With r²SCAN, we obtain for tetragonal CaF₂ [P4₂/mnm] a ΔHf of -4.16 eV per atom. In experiments on CaF2 (Fm-3m), the formation enthalpy is -1219.6 kJ/mol. Calculations on orthorhombic AlGeTaO₆ [Pbcn] with r²SCAN yield a ΔHf of -2.73 eV per atom. Calculations on tetragonal Sc₂Ta₇O₂ [I4/mmm] with r²SCAN yield a ΔHf of -1.07 eV per atom. With r²SCAN, we obtain for monoclinic Sc₄Zr₂Cu₈Be₁₂Zn₃ [C2/m] a ΔHf of -0.26 eV per atom. With HSE, we obtain for trigonal BaZnO₂ [P3₁21] a ΔHf of -2.11 eV per atom. With r²SCAN, we obtain for monoclinic NaCdAlP₂ [P2/m] a ΔHf of -0.55 eV per atom. Calculations on hexagonal ScCo₂ [P6₃/mmc] with r²SCAN yield a ΔHf of -0.27 eV per atom. In experiments on ScCo2 (Fd-3m), the formation enthalpy is -0.3368 eV/atom (powder, direct synthesis calorimetry). With r2SCAN+rVV10, we obtain for hexagonal Li₉B₆As [P6₃/mcm] a ΔHf of -0.32 eV per atom. With r²SCAN, we obtain for trigonal Li₂Sc₂ThZr₄N₈ [P3̄m1] a ΔHf of -1.75 eV per atom. Calculations on LaAlS3 [C2/c] with r2SCAN+rVV10 yield a ΔHf of -1.88 eV per atom. With r²SCAN, we obtain for monoclinic AgCuSe [C2/m] a ΔHf of -0.10 eV per atom. With r2SCAN+rVV10, we obtain for Sc2Se2S [Fddd] a ΔHf of -2.05 eV per atom. Calculations on GeF4 [Cmce] with r²SCAN yield a ΔHf of -2.53 eV per atom. Calculations on cubic LaYSn₆ [Fm3̄m] with r²SCAN yield a ΔHf of -0.47 eV per atom. Calculations on monoclinic BiTeS [C2/m] with r2SCAN+rVV10 yield a ΔHf of -0.28 eV per atom. Calculations on orthorhombic ScGaO₃ [Pnma] with r2SCAN+rVV10 yield a ΔHf of -3.02 eV per atom. Calculations on cubic ThMn₇Pt₂₄ [Pm3̄m] with r²SCAN yield a ΔHf of -0.56 eV per atom. With r2SCAN+rVV10, we obtain for orthorhombic Ca₃TeSeS [Imm2] a ΔHf of -2.20 eV per atom. Calculations on Sc2Fe3Co [P-43m] with r²SCAN yield a ΔHf of -0.24 eV per atom. Calculations on orthorhombic Na₂Pd₂Sb [Cmce] with r2SCAN+rVV10 yield a ΔHf of -0.36 eV per atom. Calculations on cubic TiCoNiAl [F4̄3m] with r²SCAN yield a ΔHf of -0.63 eV per atom. Calculations on Sc2Hf5Nb3C10 [R-3m] with r²SCAN yield a ΔHf of -0.91 eV per atom. With r2SCAN+rVV10, we obtain for cubic PbLu₄Se₃ [Pm3̄m] a ΔHf of -1.51 eV per atom. Calculations on tetragonal Cs₂Ir₉Al₇Sb₂ [P4/nmm] with r2SCAN+rVV10 yield a ΔHf of -0.81 eV per atom. With r2SCAN+rVV10, we obtain for trigonal GdO [P3m1] a ΔHf of -3.08 eV per atom. With r2SCAN+rVV10, we obtain for orthorhombic SnGeF₄ [Aem2] a ΔHf of -2.34 eV per atom. Calculations on monoclinic PbGaF₇ [P2₁/c] with r2SCAN+rVV10 yield a ΔHf of -2.45 eV per atom. Calculations on orthorhombic LaBi₂CuO₄Br₂ [C222] with HSE yield a ΔHf of -1.64 eV per atom. With r²SCAN, we obtain for rhombohedral LuScZrWRu₄ [R3m] a ΔHf of -0.48 eV per atom. With r2SCAN0, we obtain for SnO2 [C2/m] a ΔHf of -1.81 eV per atom. When SnO2 (P42/mnm) is measured, the formation enthalpy is -580.8 kJ/mol (298 K, combustion calorimetry). With r2SCAN+rVV10, we obtain for MgPdTe2 [P4/mmm] a ΔHf of -0.60 eV per atom. Calculations on orthorhombic RhIrO₄ [Cmmm] with r²SCAN yield a ΔHf of -0.98 eV per atom.